Calculated properties

compound, symmetry, system, functional, result, experiment
CdSSeTe2Zn3, "Pm, No. 6", -, HSE06, density ρ 5.268 g/cm³; average nearest-neighbor distance ⟨dNN⟩ 2.489 Å; cell parameter a 7.296 Å; unit-cell parameter b 4.215 Å; c 7.340 Å; β (conventional cell) 109.5 degrees, -
C4Ti3V, "Cmmm, No. 65", -, r2SCAN, density ρ 5.145 g/cm³; average nearest-neighbor distance ⟨dNN⟩ 2.124 Å; cell parameter a 6.056 Å; unit-cell parameter b 8.548 Å; c 3.025 Å; mean distance between the vanadium site and the 6 closest atoms 2.111 Å, -
LaCo2Ge2, I4/mmm, -, PBEsol, density ρ 8.072 g/cm³; average nearest-neighbor distance ⟨dNN⟩ 2.493 Å; cell parameter a 4.003 Å; c 10.32 Å; mean distance between the cobalt site and the 4 closest atoms 2.327 Å, "a = 4.11, c = 10.26 Å (powder X-ray diffraction)"
FeIrSi2, "P4/mmm, No. 123", -, r2SCAN, density ρ 10.67 g/cm³; average nearest-neighbor distance ⟨dNN⟩ 2.498 Å; cell parameter a 3.870 Å; c 3.161 Å; mean distance between the iridium site and the 8 closest atoms 2.498 Å, -
Cu2MgSeSiTe3, "Cm, No. 8", -, r2SCAN, density ρ 5.074 g/cm³; average nearest-neighbor distance ⟨dNN⟩ 2.471 Å; cell parameter a 8.513 Å; unit-cell parameter b 8.529 Å; c 7.134 Å; β (conventional cell) 125.9 degrees, -
BaBi2LaPt2, "P-3m1, No. 164", -, r2SCAN, density ρ 10.25 g/cm³; average nearest-neighbor distance ⟨dNN⟩ 2.968 Å; cell parameter a 4.685 Å; c 9.239 Å; mean distance between the platinum site and the 3 closest atoms 2.737 Å, -
Ag3Al2InZr6, "Cmmm, No. 65", -, r2SCAN, density ρ 7.244 g/cm³; average nearest-neighbor distance ⟨dNN⟩ 2.990 Å; cell parameter a 4.363 Å; unit-cell parameter b 13.10 Å; c 8.340 Å; mean Al–neighbor distance (12 nearest neighbors) 3.032 Å, -
C40 TiSi2, P6222, -, r2SCAN, density ρ 4.119 g/cm³; average nearest-neighbor distance ⟨dNN⟩ 2.563 Å; cell parameter a 4.707 Å; c 6.557 Å; mean distance between the titanium site and the 10 closest atoms 2.665 Å, "TiSi2 (Fddd): density 4.13 g/cm³ (pycnometry); TiSi2 (P6422): a = 4.69, c = 6.49 Å (film, Bragg-Brentano X-ray diffraction)"
Hf2Se4Te2Zr, "P3m1, No. 156", -, r²SCAN+D3(BJ), density ρ 6.942 g/cm³; average nearest-neighbor distance ⟨dNN⟩ 2.721 Å; cell parameter a 3.824 Å; c 19.25 Å; mean distance between the hafnium site and the 6 closest atoms 2.726 Å, -
Na3S2Se2Ta, "Fmm2, No. 42", -, HSE06, density ρ 3.916 g/cm³; average nearest-neighbor distance ⟨dNN⟩ 2.550 Å; cell parameter a 9.597 Å; unit-cell parameter b 11.04 Å; c 7.557 Å; mean distance between the tantalum site and the 4 closest atoms 2.341 Å, -
Ag3AuCs6I2, "I4mm, No. 107", -, r2SCAN, density ρ 4.835 g/cm³; average nearest-neighbor distance ⟨dNN⟩ 3.851 Å; cell parameter a 6.348 Å; c 26.79 Å; mean Au–neighbor distance (14 nearest neighbors) 4.097 Å; mean Ag–neighbor distance (14 nearest neighbors) 4.120 Å, -
Mo, Im-3m, -1.6% biaxial strain in the (110) plane, r2SCAN, density ρ 10.39 g/cm³; average nearest-neighbor distance ⟨dNN⟩ 2.685 Å; distance from molybdenum to the closest atom in its first coordination shell 2.685 Å; longest Mo–neighbour distance in the first coordination sphere 2.738 Å; lattice strain Δd/d0 of the (110) planes 1.330 %, unstrained Mo (Im-3m): density 10.28 g/cm³
Al5PtTiW, "Pmm2, No. 25", -, r2SCAN, density ρ 7.720 g/cm³; average nearest-neighbor distance ⟨dNN⟩ 2.668 Å; cell parameter a 3.691 Å; unit-cell parameter b 3.839 Å; c 8.526 Å; mean distance between the tungsten site and the 12 closest atoms 2.786 Å, -
HgSiSr, "P6_3/mmc, No. 194", -, r2SCAN, density ρ 6.678 g/cm³; average nearest-neighbor distance ⟨dNN⟩ 2.873 Å; cell parameter a 4.489 Å; c 9.015 Å; mean distance between the mercury site and the 3 closest atoms 2.592 Å, -
HgMg3S2Se2, Pmm2, -, r2SCAN, density ρ 4.080 g/cm³; average nearest-neighbor distance ⟨dNN⟩ 2.505 Å; cell parameter a 4.159 Å; unit-cell parameter b 4.169 Å; c 11.63 Å; mean distance between the magnesium site and the 4 closest atoms 2.517 Å, -
MnNb2, "I4/mmm, No. 139", -, r2SCAN, density ρ 8.549 g/cm³; average nearest-neighbor distance ⟨dNN⟩ 2.664 Å; cell parameter a 3.107 Å; c 9.691 Å; mean distance between the niobium site and the 14 closest atoms 2.920 Å, -
Cd3O4Sr, "Pm-3m, No. 221", -, r2SCAN, density ρ 7.239 g/cm³; average nearest-neighbor distance ⟨dNN⟩ 2.411 Å; cell parameter a 4.822 Å; mean distance between the strontium site and the 6 closest atoms 2.411 Å, -
Al6As3GaN4, "R3m, No. 160", -, r2SCAN, density ρ 4.000 g/cm³; average nearest-neighbor distance ⟨dNN⟩ 2.043 Å; cell parameter a 3.463 Å; c 61.43 Å; mean distance between the nitrogen site and the 4 closest atoms 2.028 Å, -
Au2Cu2InSn, "I4mm, No. 107", -, r2SCAN, density ρ 11.69 g/cm³; average nearest-neighbor distance ⟨dNN⟩ 2.691 Å; cell parameter a 4.036 Å; c 13.16 Å; mean distance between the gold site and the 9 closest atoms 2.766 Å, -
BaMgPtO3, C2/m, -, HSE06, density ρ 7.591 g/cm³; average nearest-neighbor distance ⟨dNN⟩ 2.078 Å; cell parameter a 12.62 Å; unit-cell parameter b 3.980 Å; c 7.629 Å; β (conventional cell) 112.5 degrees, -
Ag2CuRbSeTe, "Cm, No. 8", -, HSE06, density ρ 4.609 g/cm³; average nearest-neighbor distance ⟨dNN⟩ 2.623 Å; cell parameter a 9.811 Å; unit-cell parameter b 6.026 Å; c 6.967 Å; β (conventional cell) 91.68 degrees, -
ZnCd2SSe2, P3m1, -, r2SCAN, density ρ 6.435 g/cm³; average nearest-neighbor distance ⟨dNN⟩ 2.710 Å; cell parameter a 3.869 Å; c 9.557 Å; mean distance between the zinc site and the 6 closest atoms 2.648 Å, -
PbS2TiZr, "Cmcm, No. 63", -, PBEsol, density ρ 6.811 g/cm³; average nearest-neighbor distance ⟨dNN⟩ 2.601 Å; cell parameter a 5.770 Å; unit-cell parameter b 12.05 Å; c 5.757 Å; mean distance between the sulfur site and the 4 closest atoms 2.483 Å, -
Hg2MgTe5Zn2, "R3m, No. 160", -, r2SCAN, density ρ 6.140 g/cm³; average nearest-neighbor distance ⟨dNN⟩ 2.722 Å; cell parameter a 4.496 Å; c 55.36 Å; mean distance between the magnesium site and the 4 closest atoms 2.777 Å, -
As2GeKRb, "Ima2, No. 46", -, HSE06, density ρ 3.525 g/cm³; average nearest-neighbor distance ⟨dNN⟩ 2.878 Å; cell parameter a 6.612 Å; unit-cell parameter b 13.68 Å; c 7.232 Å; mean Rb–neighbor distance (10 nearest neighbors) 3.690 Å, -
A15 IrTi3, -, ε_biax = +1.2% in the (001) plane, r2SCAN, density ρ 8.925 g/cm³; average nearest-neighbor distance ⟨dNN⟩ 2.560 Å; distance from iridium to the closest atom in its first coordination shell 2.754 Å; longest Ir–neighbour distance in the first coordination sphere 2.825 Å; lattice strain Δd/d0 of the (001) planes -2.123 %, -
NbTiZnIn, P4mm, -, r2SCAN, density ρ 7.691 g/cm³; average nearest-neighbor distance ⟨dNN⟩ 2.796 Å; cell parameter a 2.892 Å; c 8.285 Å; mean distance between the niobium site and the 12 closest atoms 2.924 Å, -
FeSbY3, "Pm-3m, No. 221", -, PBEsol, density ρ 5.857 g/cm³; cell parameter a 5.013 Å; Y-site bond distance averaged over the first neighbor shell 2.506 Å, -
MoN2V, "P-3m1, No. 164", -, r2SCAN, density ρ 7.829 g/cm³; average nearest-neighbor distance ⟨dNN⟩ 2.088 Å; cell parameter a 2.801 Å; c 5.460 Å; mean distance between the nitrogen site and the 6 closest atoms 2.117 Å, -
CaLu2SnO6, R3, -, r2SCAN, density ρ 7.457 g/cm³; average nearest-neighbor distance ⟨dNN⟩ 2.126 Å; cell parameter a 5.601 Å; c 14.87 Å; mean distance between the lutetium site and the 6 closest atoms 2.244 Å, -
Ag4Au2NbSSe7Ta, "Pm, No. 6", -, r2SCAN, density ρ 6.025 g/cm³; average nearest-neighbor distance ⟨dNN⟩ 2.496 Å; cell parameter a 5.994 Å; unit-cell parameter b 8.741 Å; c 8.860 Å; β (conventional cell) 90.94 degrees, -
V3Fe, Pm-3n, -0.75% biaxial strain in the (001) plane, r2SCAN, density ρ 7.125 g/cm³; average nearest-neighbor distance ⟨dNN⟩ 2.365 Å; distance from vanadium to the closest atom in its first coordination shell 2.290 Å; longest V–neighbour distance in the first coordination sphere 2.828 Å; lattice strain Δd/d0 of the (001) planes 0.465 %, -